First-principles data

- MgGaAlSe$_4$ (space group I$\bar{4}$), at a pressure of 4 GPa: GW (G0W0 from PBE) computed minimum direct band gap 3.675 eV
- SiO2 (space group I-4), +1.5% biaxial strain in the (110) plane, other dimensions held: HSE06@PBE computed minimum direct band gap 7.320 eV; vs experimental value: unstrained SiO2 (P42/mnm): optical gap = 8.75 eV (single crystal, 290 K, optical absorption threshold)
- SrLaAlO$_4$ (space group I4mm): HSE06 hybrid DFT computed minimum direct band gap 4.836 eV
- SbSeS (space group C2/m), at a pressure of 1.5 GPa: HSE06 hybrid DFT computed minimum direct band gap 1.298 eV
- zinc blende GaP, strained +1.5% in shear between [110] and [001]: DFT-LDA computed minimum direct band gap 1.611 eV; vs experimental value: unstrained GaP (F-43m): smallest direct gap = 2.74 eV
- Li2NbBiO6 (space group R3), +3.6% biaxial strain in the (0001) plane: HSE06@PBE computed minimum direct band gap 1.416 eV
- Ge$_3$Si$_3$N$_8$ (space group Imm2), uniaxial strain ε = -3% along [100]: HSE06@PBE computed minimum direct band gap 3.461 eV
- Te-I: vdW-DF2 (remark: doubtful: it relaxed to a cell whose proportions differ from the given one's by over 8%) computed minimum direct band gap 0.324 eV; vs experimental value: band gap = 0.33 eV (hexagonal)